When ε-GaTe in P-6m2 is calculated with vdW-DF2, the theoretical smallest direct gap is 0.304 eV. In the lab, GaTe (P63/mmc) shows a smallest direct gap of 1.45 eV (film, optical transmission).
We ran revTPSS on ordered Ba0.5Sr0.5F2(11-20) in R-3m, No. 166 (d_slab = 8.6 Å) and found that its CBM depth below vacuum is 0.72 eV.
When Al3Ga2InP6 in Cm, No. 8 is calculated with revPBE (remark: doubtful: it includes the strain energy of another functional's geometry), the E_f is -0.49 eV atom⁻¹.
We ran GGA-PBEsol on a neutral silicon-site vacancy (VSi) in B20 NiSi in P213, No. 198 (supercell size: 32 atoms, chemical potential limit: Ni-rich) and found that its defect formation enthalpy ΔHf is -1.26 eV.
When SiGe5N8 in R-3m is calculated with GGA-PBE, the electron band mass is 0.32 mₑ.
We ran LDA on CuIn4MgS8 in F-43m, No. 216 (remark: doubtful) and found that its average DOS within approximately ±0.4 eV of the Fermi level is 0.310 states/eV per atom.
When the (11-20) surface of CdHgZn3S5 in R3m (7.8 Å film) is calculated with GGA-PBEsol, the surface energy per unit area is 0.35 J m⁻².
When the (110) surface of zinc-blende AlAs in F-43m (8.1 Å film) is calculated with r²SCAN, the CBM depth below vacuum is 4.18 eV. In the lab, AlAs (F-43m) shows an electron affinity of 3.5 eV (approximate value).
When ordered AgCl0.6Br0.4(100) in Immm, No. 71 (d_slab = 7.8 Å) is calculated with LDA (remark: doubtful: it includes the strain energy of another functional's geometry), the surface energy per unit area is 0.51 J m⁻².
When a neutral hydrogen-site vacancy (VH) in a sheet of H2O2Zn (35-atom supercell) is calculated with GGA-PBE, the total spin moment per cell is 1 μ_B and the largest on-site spin moment is 0.550 μ_B.
We ran GGA-PBEsol on indium-site lead (PbIn) (site 1 of 2) in Ga2InN3 in Cm, No. 8 (substitution level 1/4) and found that its energy of substitution is 2.28 eV.
When InTe(110) in Fm-3m, No. 225 (d_slab = 13.1 Å) is calculated with GGA-PBEsol (remark: doubtful), the average DOS within approximately ±0.2 eV of the Fermi level is 0.488 states/eV per atom.
When HfO6PbSrTi in I-4, No. 82 is calculated with GGA-PBEsol, the lattice parameter a is 5.620 Å and the unit-cell edge length c is 8.072 Å.
We ran GGA-PBE on the (111) surface of SrH2 in Fm-3m (6.8 Å film) and found that its ionization potential is 4.36 eV.
We ran PET-OMat-S (machine-learned potential) on the (111) surface of diamond-cubic Ge in Fd-3m (13.1 Å film, hydrogen-capped) and found that its surface energy γ relative to the bulk crystal and gas-phase H2 is 0.227 J m⁻².
When zinc-site copper (CuZn) in ilmenite O3SnZn (substitution level 1/8) is calculated with GGA-PBEsol, the total spin moment per cell is 0.998 μ_B and the largest on-site spin moment is 0.623 μ_B.